Computed values

1. GeS2 (P41212): r²SCAN-L volume per atom 23.7 Å3/atom [measured: GeS2 (I-42d): volume = 22.88 Å³/atom (diffraction)]
2. KIrS2 (P3m1, #156): DSH calculated band-gap energy 2.55 eV